DFT results

yttrium scandium aluminum nitride (YScAl2N4) (C2/m) by GW (G0W0 from PBEsol) => computed band gap 1.76 eV
GaHfP2F (P-6m2) by HSE06 => computed band gap 0.43 eV
tungsten molybdenum nitride (W5Mo2N7) (P-6m2), -2% [0001] uniaxial strain by r2SCAN => computed band gap 0.00 eV
Al2SeS (P-6m2), at the lattice parameters of Ga2SeS by GW (G0W0 from PBE) => computed band gap 1.91 eV
Lu2Si3N4O3 (P-421m), at the lattice parameters of La2Si3N4O3 by PBE => computed band gap 2.55 eV
intermetallic TaNiAl2 (I-4m2), +1% [110] uniaxial strain by PBE => computed band gap 0.00 eV
niobium ruthenium molybdenum carbide (NbRu4MoC6) (P-6m2), [0001] axis strained by +4.5%, remaining dimensions unchanged by revTPSS => computed band gap 0.00 eV
barium lanthanum tantalum oxide (Ba2LaTaO6) (C2/m) by r2SCAN => computed band gap 3.82 eV
WC-type hafnium nitride by PBEsol => computed band gap 0.00 eV [observed: HfN (Fm-3m): band gap 0 eV (a metal, no gap)]
lead titanate (Amm2), at the lattice parameters of PbZrO3 by B3LYP => computed band gap 4.02 eV
indium gallium sulfide (InGa3S4) (P3m1) by HSE06@PBE => computed band gap 2.09 eV
HfSnS2Se2 (Cm), +0.8% biaxial strain in the (001) plane by optB88-vdW => computed band gap 0.00 eV
InGaPAs (I212121) by PBE+D3(BJ) => computed band gap 0.56 eV
cadmium aluminum gallium sulfide (Cd2Al3GaS8) (C2), biaxial ε_∥ = +3%, (010) plane by revPBE => computed band gap 2.51 eV
gallium aluminum phosphide (Ga7AlP8) (P3m1), biaxial ε_∥ = -2%, (0001) plane by HSE06@PBE => computed band gap 1.99 eV
CuBiBr2I2 (P2/m), under 4.5 GPa by r²SCAN+rVV10 => computed band gap 0.69 eV
RuNbO4 (Cmmm), +1% biaxial strain in the (001) plane by PBE => computed band gap 0.00 eV
zirconium tin sulfide (ZrSn2S6) (C2/m), ε_biax = -2.25% in the (001) plane, all other strains zero by PBEsol => computed band gap 0.64 eV
B3 aluminum phosphide by GW (G0W0 from LDA) => computed band gap 2.38 eV [observed: band gap 2.45 eV (300 K, indirect absorption edge)]
intermetallic SrPt2 (Fd-3m) by LAK => computed band gap 0.00 eV [observed: band gap 0 eV (C15, a metal, no gap)]
niobium nitride (Nb2N3) (P-3m1) by PBEsol => computed band gap 0.00 eV
platinum cobalt silicide (PtCoSi) (F-43m) by optB88-vdW => computed band gap 0.00 eV
indium gallium aluminum phosphide (InGaAlP3) (P3m1), biaxial ε_∥ = +3%, (0001) plane by HSEsol => computed band gap 1.57 eV
Cu2GaAlO4 (P-3m1), -1% biaxial strain in the (0001) plane by PBEsol => computed band gap 1.39 eV [observed: unstrained CuAl0.5Ga0.5O2 (alloy, R-3m): band gap 2.84 eV (optical absorption)]